| crystal | symmetry | case | experiment | functional | remark | result |
|---|---|---|---|---|---|---|
| CdO3Zr | #62 | - | - | r²SCAN, of the electrons alone, at long wavelengths | - | optical birefringence 0.031; optical index n 2.209 |
| As4CaCu4Sr | #99 | - | - | r²SCAN | - | ρ 6.25 g/cm^3; E_hull (compound itself excluded from the hull) 8 meV per atom; E_coh 3.68 eV per atom; D(EF) 0.32 per eV per atom |
| AsCsF4O | #14 | - | - | r²SCAN+rVV10 | - | max. Brillouin FOM (n⁷p²/ρv) 111.5 10⁻⁹ m² s/kg; mean refractive index change per unit pressure 18.57 10⁻³ per GPa; stress-optical constant C_max 4.5 per TPa; maximum acousto-optical figure of merit n⁶p²/(ρv³) for longitudinal sound waves 10.59 10⁻¹⁵ s³/kg |
| STeTh | #62 | - | - | r²SCAN+rVV10 | - | ρ 8.25 g/cm^3; E_hull (compound itself excluded from the hull) -98 meV per atom; E_coh 5.95 eV per atom |
| AuBaFSe | #67 | - | - | r²SCAN+rVV10 | - | ρ 7.77 g/cm^3; E_hull (compound itself excluded from the hull) -42 meV per atom; E_coh 4.66 eV per atom |
| orthorhombic CdP2 | - | - | - | r²SCAN+rVV10 | - | net magnetization 0.00 μ_B/atom |
| GaSiV6 | #200 | - | - | r²SCAN | - | heat of formation -0.37 eV per atom |
| Br2Sr7Tl6 | #139 | - | - | r²SCAN+rVV10 | - | heat of formation -0.87 eV per atom |
| Cu2MnSb | #166 | - | - | r²SCAN | - | heat of formation 0.15 eV per atom |
| NaCuTe | Pnma | - | - | r²SCAN | - | ρ 5.43 g/cm^3; E_hull (compound itself excluded from the hull) 46 meV per atom; E_coh 2.98 eV per atom |
| NPtSr | #139 | - | - | r²SCAN | - | heat of formation -0.69 eV per atom |
| RbGeCl3 | R3m | - | - | G0W0 from r²SCAN (with r²SCAN's spin-orbit coupling added) | - | smallest direct bandgap in single-shot GW (G₀W₀) with spin–orbit effects 3.73 eV; computed minimum direct gap minus fundamental gap from G0W0 with spin-orbit coupling 0.00 eV |
| Chevrel-phase Mo6PbS8 | - | wavelength: 555, thickness: 200 | - | r²SCAN, for the best-conducting or the mean polarisation | above a zero of ε1 at 0.37 eV that is too damped to count | lowest plasmon energy for the electric field along the most conductive direction or averaged over directions 21.53 eV |
| INbTe4 | #12 | - | - | HSE | - | computed smallest valence-to-conduction band separation at the same k-point 0.93 eV |
| I6PoTl2 | #225 | - | - | r²SCAN+rVV10 | - | computed EP at the smallest direct gap 2.82 eV; computed energy of the absorption threshold above the fundamental gap 0.42 eV |
| FMoNaO3 | #12 | - | - | HSE | - | computed smallest valence-to-conduction band separation at the same k-point 4.94 eV; ρ 3.40 g/cm^3; E_hull (compound itself excluded from the hull) 6 meV per atom |
| CaBe2Ge2-type Ir2Si2Y | - | - | superconducting temperature = 2.52 K (by heat capacity, on a polycrystal) | isotropic Eliashberg theory in r²SCAN | - | isotropic Migdal–Eliashberg critical temperature 1.9 K |
| ordered chalcopyrite P2SnZn | - | - | - | r²SCAN | - | computed EP at the smallest direct gap 12.56 eV; computed energy of the absorption threshold above the fundamental gap 0.06 eV |
| GeScTe3 | #148 | - | - | r²SCAN+D4 | - | V/N 31.4 Å^3/atom |
| Cs2O5Te2 | #44 | - | - | r²SCAN | - | net magnetization 0.00 μ_B/atom |
| Cl2KTl | #123 | - | - | optB86b-vdW | - | ρ 4.84 g/cm^3; E_hull (compound itself excluded from the hull) 18 meV per atom |
| Cd3Y | #63 | - | - | r²SCAN | - | net magnetization 0.00 μ_B/atom |
| GeO3Sn | #148 | - | - | r²SCAN+rVV10 | - | effective electron mass mn* in the direction of lowest mass 0.70 m₀; maximum directional electron effective mass 3.83 m₀; conduction-band density of states effective mass 3.61 m₀; interband spacing to the next-higher band at the electron band edge 1.51 eV; minimum CB to CB+1 separation ΔE_min around the CBM 1.13 eV; minimum eigenvalue of the hole effective-mass tensor 0.38 m₀ |
| NbS2Sb | #187 | - | - | r²SCAN | - | solar absorptance of a flat surface 45 %; −ε′/ε″ (633 nm) 0.21; 633 nm reflectivity 55 %; daylight transmittance at a film thickness of 10 nm 33 % |